Calculated properties

As measured, TaTe2 (C2/m) has a = 14.76, b = 3.63, c = 9.32 Å (X-ray diffraction at room temperature, on the paper's own axes). As measured, unstrained TaTe2 (monoclinic, C2/m) has a density of 9.16 g/cm³. Within r²SCAN+D3(BJ), 1T'-tantalum(IV) telluride (-1.5% biaxial strain parallel to (001)) is found to have a lattice constant a of 14.58 Å, a cell parameter along the b axis of 3.607 Å, a lattice parameter c of 9.493 Å, a theoretical density of 9.320 g/cm^3, an avg. NN distance r_NN of 2.729 Å and a min. Ta–1NN distance of 2.661 Å. praseodymium oxysulphide in P-3m1 was studied in DFT-PBEsol, where its volume per atom equals 17 Å³ per atom. A 2D form of GeBiSbTe4 (biaxial strain ε_∥ = -1%) was studied in WC, where its energy relative to the unstrained structure equals 1.752 meV/atom and its average in-plane stress (tensile positive) equals -1.157 N/m. Ta3Cr3Ga2 in Pmm2 was studied in PET-OMat-S (machine-learned potential), where its volume per atom equals 15 Å³ per atom. HfZrNbTe6 in P3m1 was studied in PET-OMat-S (machine-learned potential) (remark: doubtful: it includes the strain energy of another functional's geometry), where its formation energy per atom equals -0.7 eV atom⁻¹. Within PET-OMat-S (machine-learned potential), SnHg2SeTe2 in P-3m1 is found to have a Hill shear modulus of 10.74 GPa, a Hill Young's modulus E_H of 29.76 GPa, an elastic constant C11 of 59.65 GPa, an elastic constant C12 of 34.34 GPa, an elastic constant C13 of 35.88 GPa and an elastic constant C33 of 57.08 GPa. As measured, CaF2 (Fm-3m) has a volume of 13.58 Å³/atom (diffraction). CaF2 in P4/mmm was studied in DFT-PBE, where its volume per atom equals 14 Å³ per atom. Within WC, rutile vanadium(IV) oxide in P4_2/mnm is found to have an electronic density of states near the Fermi level (within about 0.2 eV) of 0.504 states/eV per atom, a spin polarization P close to the Fermi level of 83.69 % and a largest atomic spin magnetic moment of 0.894 μB. HCl in I4mm (at 1 GPa) was studied in HSE06@PBE, where its calculated energy gap equals 6.6 eV. Within DFT-PBEsol, CsBiO3 in Pm-3m is found to have an incompressibility of 89 GPa. MgZn5O6 in Cm was studied in HSE06@PBE, where its calculated energy gap equals 2.9 eV. Within DFT-PBE, Ba2HgZnO4 in P4/mmm (-1% biaxial strain parallel to (001)) is found to have a lowest ω_opt(Γ) (< 0 if imaginary) of 52.69 1/cm. Within GFN1-xTB (tight binding), YTi3N4 in Pm-3m is found to have an incompressibility of 187 GPa. NiSi in Pmmn (+0.75% biaxial strain in the (001) plane) was studied in DFT-PBE, where its electronic density of states near the Fermi level (within about 0.2 eV) equals 0.296 states/eV per atom, its Fermi-surface average of v_F equals 5.738 10⁵ m/s, its energy relative to the unstrained structure equals 1.203 meV/atom and its mean in-plane stress (negative in compression) equals 2.256 GPa. In the lab, AlAsO4 (P3121) shows a volume of 13.61 Å³/atom (173 K, diffraction). Within DFT-PBE, alarsite (aluminium arsenate) is found to have a volume per atom of 15 Å³ per atom. Within DFT (LDA), Ba6ZrSnO2 in P4/mmm (+1% uniaxial strain along [001]) is found to have a lattice constant a of 5.326 Å, a lattice parameter c of 10.91 Å, a theoretical density of 5.718 g/cm^3, an avg. NN distance r_NN of 2.895 Å, a min. Ba–1NN distance of 2.655 Å and a longest Ba bond length in the first coordination shell of 2.801 Å. BiRuAl2O6 in R3 (under 5 GPa pressure) was studied in PET-OMat-S (machine-learned potential), where its volume per atom equals 10 Å³ per atom. Within DFT-PBEsol, Mn2Cu3 in I4/mmm (-1% [100] uniaxial strain) is found to have a lattice parameter c of 13.65 Å, a theoretical density of 8.130 g/cm^3, an avg. NN distance r_NN of 2.511 Å, a min. Mn–1NN distance of 2.516 Å, a longest Mn bond length in the first coordination shell of 3.030 Å and an average transverse strain of 0.491 %. Within PET-OMat-S+D3(BJ) (machine-learned potential), rock-salt calcium monoselenide in Fm-3m (+1.5% [110] uniaxial strain) is found to have an energy relative to the unstrained structure of 1.339 meV/atom and a σ_uniaxial (tensile > 0) of 1.132 GPa. Pb2GaTaN4 in P4mm was studied in r²SCAN+rVV10, where its calculated energy gap equals 0.8 eV. Sr3CoIrO6 in R-3c (+1.5% biaxial strain parallel to (0001)) was studied in CHGNet 0.3.0 (machine-learned potential), where its volume per atom equals 14 Å³ per atom. tricalcium diphosphide in P-3m1 (+2% strain along the [11-20] axis, no transverse cell relaxation) was studied in DFT-PBEsol, where its calculated lowest direct band-gap energy E_dir equals 1.567 eV. LaPtAl3 in I4mm was studied in PET-MAD-S 1.6 (machine-learned potential), where its Hill shear modulus equals 37.61 GPa, its Hill Young's modulus E_H equals 97.55 GPa, its elastic constant C11 equals 131.5 GPa, its elastic constant C12 equals 37.21 GPa, its elastic constant C13 equals 64.39 GPa and its elastic constant C33 equals 129.4 GPa. TaMo3 in Immm was studied in DFT-PBEsol, where its formation energy per atom equals -0.1 eV atom⁻¹.